First-principles data

crystal; symmetry; system; experiment; functional; remark; V/N [Å³/atom]
AlH3; Immm; -; AlH3 (Pnnm): volume 9.52 Å³/atom (293 K, diffraction); optB88-vdW; -; 9.2
GeC; #136; -; -; r2SCAN meta-GGA; -; 12.5
BaRh2GeAs; #107; +1.5% equibiaxial strain in (001); -; r2SCAN+SOC; -; 21.9
Si; #12; +1.5% equibiaxial strain in (001); unstrained Si (Fd-3m): volume 20.02 Å³/atom (298 K, diffraction); SCC-DFTB (tight binding); -; 21.6
ordered Ge0.25Si0.75; #148; +0.5% equibiaxial strain in (0001); -; MS-B86bl; -; 19.0
AlNb4; #87; -; -; r2SCAN meta-GGA; -; 17.8
HgBe4Se2Te3; R3m; -; -; SevenNet-0 (machine-learned potential); -; 22.7
In3Al2As3Sb2; #160; -; -; HISS; -; 28.3
Ti3Pt2Ga; #123; -; -; HSE06 hybrid DFT; -; 15.3
ZrTiSi; #139; -1.2% equibiaxial strain in (001); -; PET-OMat-S (machine-learned potential); -; 17.3
ZnNS3; C2/m; -; -; HSE06+D3(BJ); -; 16.5
B1 YN; -; -; volume 14.50 Å³/atom (diffraction); DFT (PBEsol); -; 14.2
Cd5Sn3Se8; #166; -1.5% equibiaxial strain in (0001); -; DFT-LDA; -; 23.1
Li2InAlSeS3; #1; -; -; r2SCAN meta-GGA; -; 22.1
Al3AsSb2; #156; -; -; TPSS; -; 27.6
ZnGePAs; #160; pressure: 2 GPa; -; DFT (PBEsol); -; 20.6
FePt2Ni; #123; uniaxially strained by -1.5% along [001]; -; DFT (PBEsol); -; 13.1
V2GeC; #194; -; -; vdW-DF2; -; 12.8
BiSb3S2Te4; R3m; -; -; r2SCAN+D3(BJ); -; 30.0
BeAg2GeTe3Se; P1; +3% biaxial strain in the (001) plane; -; DFT (PBEsol); -; 26.8
Cd2SnPbPSb3; P1; -; -; HSE06 hybrid DFT; -; 33.0
Ge6S5Te; C2/m; -; -; SevenNet-0 (machine-learned potential); doubtful: it relaxed to a cell whose proportions differ from the given one's by over 8%; 23.2
MgZn3Te4; P-43m; -; -; r2SCAN+D4; -; 29.5
SiGeSb; #164; -; -; optPBE-vdW; -; 30.7
SiS2; #33; -; SiS2 (I-42d): volume 21.34 Å³/atom (diffraction); DFT-LDA; -; 20.5
ZnTeO4; #13; pressure: 8 GPa; -; PET-OMat-S+D3(BJ) (machine-learned potential); -; 10.8
Y2Ir2In; #71; -3% equibiaxial strain in (100); -; HSE06 hybrid DFT; -; 20.7
ε-Bi2O3; Pccn; -; volume 17.62 Å³/atom (293 K, diffraction); DFT (PBEsol); -; 17.6
Zn6S2Te3Se; #8; -; -; HSE06 hybrid DFT; -; 24.9
SiCl4; #217; -; -; CHGNet 0.3.0+D3(BJ) (machine-learned potential); -; 30.9
SrV2O6; #12; pressure: 4 GPa; SrV2O6 (Pnma) at ambient pressure: volume 12.49 Å³/atom (diffraction); rev-vdW-DF2; -; 12.6
Pb5HgS6; P-3m1; -; -; r2SCAN meta-GGA; -; 25.6